Simulation summary

SevenNet-l3i5 (machine-learned potential) run on MnCoSe (F-43m) finished: lowest optical phonon at the zone centre (negative if imaginary) = 115.6 cm⁻¹
LDA run on MnFe2Pt4Ni5 (Pmm2) finished: lattice constant a = 3.621 Å, lattice constant b = 3.640 Å, lattice constant c = 10.98 Å, density = 14.23 g/cm³, mean distance to the nearest neighbour = 2.539 Å
PBEsol run on NiAs-type MoN, +2.25% biaxial strain in the (0001) plane finished: volume = 10.1 Å³ per atom [measured: unstrained MoN (P63mc): volume 10.01 Å³/atom (diffraction)]
PBE run on 4H-SiC finished: volume = 10.5 Å³ per atom [measured: SiC (R3m): volume 10.33 Å³/atom (diffraction)]
PBE run on cubic GaAs, +1.6% uniaxial strain along [110], other dimensions held finished: energy relative to the unstrained cell = 2.165 meV/atom, uniaxial stress, positive in tension = 1.773 GPa
PW91 run on CuAlTe2, sheet, +6% uniaxial strain in its plane, at right angles to a shortest lattice vector, other dimensions held finished: mean electron effective mass = 0.20 electron masses
r2SCAN run on MgHgCd3S5 (R3m) (remark: doubtful: it includes the strain energy of another functional's geometry) finished: formation energy = -0.84 eV per atom
EAM (force field) run on FePtNi3 (I4mm) finished: volume = 11.6 Å³ per atom
LDA run on BaPbHf2O6 (P4/mmm) finished: formation energy = -3.34 eV per atom
rigid-ion Morse (force field) run on BaSr2Ti3O9 (P4/mmm), +3% uniaxial strain along [110], other dimensions held finished: energy relative to the unstrained cell = 10.21 meV/atom, uniaxial stress, positive in tension = 8.542 GPa
PBE+D3(BJ) run on W4Se7Te (P3m1), +3% biaxial strain in the (0001) plane, other dimensions held finished: hole mass (harmonic mean over directions) = 0.937 m_e, energy relative to the unstrained cell = 24.14 meV/atom, mean in-plane stress, positive in tension = 6.035 GPa
HSE06@PBE run on ordered Sn0.5Si0.5O2 (P63) finished: calculated smallest direct gap = 4.994 eV
PBE run on BaCaH4 (Pmn21) finished: hole mass (harmonic mean over directions) = 1.422 m_e
PBE run on MgHgZn2S4 (P3m1), -2.4% biaxial strain in the (0001) plane finished: volume = 21.8 Å³ per atom
HSE06@PBE run on RbCs3BrICl2 (P4/mmm) finished: calculated band gap = 5.17 eV
PBE run on zinc-blende VN (remark: not the ground state) finished: density of states within about 0.2 eV of the Fermi level = 1.129 states/eV per atom, mean Fermi velocity = 2.462 10⁵ m/s, spin polarisation near the Fermi level = 50.38 %, energy relative to the WC type structure = 324.6 meV/atom
CHGNet 0.3.0 (machine-learned potential) run on wurtzite BAs (P63mc), +2% biaxial strain in the (0001) plane, other dimensions held finished: energy relative to the unstrained cell = 6.971 meV/atom, mean in-plane stress, positive in tension = 3.881 GPa
PBEsol run on BaSrTiZrO6 (F-43m) (remark: without LO-TO splitting) finished: highest zone-center phonon frequency = 805 cm⁻¹
LDA (VWN) run on NdSe (Fm-3m), on the lattice of NdTe finished: net magnetic moment = 1.92 μB per atom
rev-vdW-DF2 run on ordered W0.5Mo0.5O3 (P21/m), -3% uniaxial strain along [001] finished: hole mass (harmonic mean over directions) = 1.767 m_e, energy relative to the unstrained cell = 1.641 meV/atom, uniaxial stress, positive in tension = -1.032 GPa
PBEsol run on Mg2HfZrO6 (P4/mmm) finished: volume = 13.3 Å³ per atom
BLYP run on MnCo3 (Pm-3m), on the lattice of MnZn3 finished: net magnetic moment = 2.18 μB per atom [measured: unstrained Co0.75Mn0.25 (alloy, Fm-3m): saturation moment per atom 0.5 μB (magnetisation)]
WC run on NaBr2F (P4/mmm) finished: lowest optical phonon at the zone centre (negative if imaginary) = 60.66 cm⁻¹
PBE run on ordered AgCl0.5Br0.5 (P4/mmm) finished: formation energy = -0.25 eV per atom